Within DFT-LDA, tellurium-I (remark: doubtful) is found to have a shear modulus (Hill average) of 25.74 GPa, a Young's modulus (Hill average) of 63.98 GPa, an elastic constant C11 of 61.28 GPa, an elastic constant C12 of 15.54 GPa, an elastic constant C13 of 37.94 GPa and an elastic constant C33 of 95.22 GPa. When it is measured, the shear modulus is 16.67 GPa (A8, approximate), the Young's modulus is 41 GPa, the C11 is 32.7 GPa (trigonal, single crystal, constant electric field), the C12 is 8.45 GPa (single crystal), the C13 is 24.9 GPa (trigonal, single crystal, 298 K) and the C33 is 72.2 GPa (trigonal, adiabatic).

CoSrTeO<sub>2</sub> in No. 123 was studied in GGA-PBE, where its volume equals 18.1 Å³ per atom.

beta-zinc metaphosphate (+1% uniaxial strain along [010]) was studied in optB88-vdW, where its calculated smallest direct gap equals 5.007 eV.

Within DFT-LDA, MoIrO<sub>4</sub> in No. 65 (at 10 GPa) (remark: not the ground state) is found to have a net moment of 0.04 μB per atom.